Simulation summary

formula, symmetry, system, method, remark, result, measured
trigonal ordered In0.25Ga0.75S, P3m1, "I_{S} defect (site 3 of 4), 1 out of 16", r2SCAN+D3(BJ), -, substitution energy 1.70 eV, -
rock-salt tantalum monocarbide, Fm-3m, "(110)-oriented surface, film 11.0 angstroms in thickness", GGA-PBEsol, -, electronic density of states near the Fermi level (within about 0.2 eV) 0.366 states/eV per atom, -
monoclinic Li3PSe3S, Cm, -, LDA, -, mean atomic volume 20.6 Å³ per atom, -
Cd3HgS2Se2, Cm, "(010) surface, 8.6 Å film", PBE+D3, doubtful: it includes the strain energy of another functional's geometry, E_surf 0.39 J/m², -
orthorhombic-I zirconium oxide, -, -, GGA-PBEsol, -, enthalpy of formation -3.56 eV atom⁻¹, "ZrO2 (P21/c): formation enthalpy = -1101 kJ/mol, or -3.802 eV per atom (at 298.15 K)"
trigonal In6AsP2Sb3, P31m, -, GGA-PBE, -, cell length a 7.738 Å; c-axis lattice parameter 7.368 Å; mass density 5.177 g/cm³; average nearest-neighbor distance ⟨d_NN⟩ 2.677 Å; minimum interatomic distance 2.592 Å, -
cubic elemental silver, Fm-3m, "(111)-oriented surface, film 4.8 angstroms in thickness", SCC-DFTB (tight binding), -, E_surf 1.04 J/m², Ag (Fm-3m): mean surface energy = 1.14 J/m² (crystal-vapor)
GeSi2, P3m1, "neutral Si vacancy (site 1 of 8), 48-atom cell", GGA-PBEsol, -, mean radial displacement of the defect's first coordination shell (positive outward) -0.324 Å; largest atomic shift in the host crystal 0.400 Å, -
hexagonal cadmium(II) sulfide, -, "(10-10)-oriented surface, film 10.7 angstroms in thickness", HSE, -, EA 4.09 eV, CdS (P63mc): electron affinity = 4.5 eV (n-type)
monoclinic Pt3Au2Cu, C2/m, -, EAM (force field), -, mean atomic volume 14.9 Å³ per atom, -
orthorhombic indium monoiodide, Cmcm, "(001)-oriented surface, film 9.3 angstroms in thickness", GGA-PBE, doubtful: it includes the strain energy of another functional's geometry, E_surf 0.10 J/m², -
HfZr2N3, P-3m1, -, PET-OMat-S (machine-learned potential), -, K_0 240 GPa, -